First-principles data

GaFeO₃ [P6₃/mmc, No. 194] (UUDD spin arrangement) was studied in HSE06 hybrid DFT, where its total magnetic moment per atom equals 0.00 μB/atom. As measured, GaFeO3 (orthorhombic Pc2_1n, Pna21) has a saturation moment per atom of 0.09 μB (ceramic, 5 K, vibrating sample magnetometry).

ReSnF₆ [R-3, No. 148] was studied in HSE06 hybrid DFT, where its calculated bandgap energy equals 3.55 eV.

Within r2SCAN meta-GGA, TiSrH₄ [R-3m, No. 166] (under 8 GPa pressure) (remark: without LO-TO splitting) is found to have an ω_max(Γ) of 1654 cm-1.

IrPbTe4 [P2/m] was studied in rVV10, where its atomic volume equals 29.6 Å³/atom.

Within DFT (PBEsol), Ga₂Cd₃Sr [P6/mmm, No. 191] is found to have a bulk modulus K of 50 GPa.

Within GW (G0W0 from HSE06), BClBrI [P2₁/m, No. 11] (-1% (010) biaxial strain) is found to have a calculated bandgap energy of 6.54 eV.

Within r²SCAN+rVV10, Pt₂ZrSe₅Te [Cm, No. 8] is found to have a calculated bandgap energy of 0.58 eV.

Cd₃GeTe₄ [Pm-3m, No. 221] was studied in HSE06 hybrid DFT (remark: without LO-TO splitting), where its ω_max(Γ) equals 119 cm-1.

Within PET-OMat-S (machine-learned potential), AuAgSn4 [C2/m] is found to have an atomic volume of 25.3 Å³/atom.

Within r²SCAN-L, CsCl-type BiTh is found to have an electronic density of states near the Fermi level (within about 0.4 eV) of 0.946 states/eV per atom.

Within HSE06 hybrid DFT, CoNiAgAl3 [P4mm] (remark: doubtful: it includes the strain energy of another functional's geometry) is found to have an energy measured from that of the I4/mmm ordering with an unlike-pair fraction of 100% of -91.07 meV per atom.

Ca3Sn2O7 [I4/mmm] was studied in HSE06 hybrid DFT, where its electron effective mass m* equals 0.34 mₑ.

Within DFT (PBEsol), AlGaS2Te [Pmm2] (+3% shear strain between [100] and [001]) (remark: doubtful) is found to have an electron effective mass m* of 0.45 mₑ.

Cu₉Ca₂Sr [R-3m, No. 166] (-3% (0001) biaxial strain) was studied in r2SCAN meta-GGA, where its calculated bandgap energy equals 0.00 eV.

Ag3SnF7 [R3m] was studied in r²SCANh, where its absorption edge at α = 10 μm⁻¹ equals 4.190 eV, its power reflection coefficient at 589 nm equals 7.240 %, its refractive index at 589 nm equals 1.736, its absorption index k at 589 nm equals 0.003, its refractive index at 193 nm equals 1.569 and its absorption index k at 193 nm equals 0.287.

Within HSE06+BSE, C₉H₅N [P-1, No. 2] (+1.5% (001) biaxial strain) is found to have an electron–hole binding energy of the lowest direct excitonic state of 1.823 eV and an optical gap (lowest bright exciton) of 2.486 eV.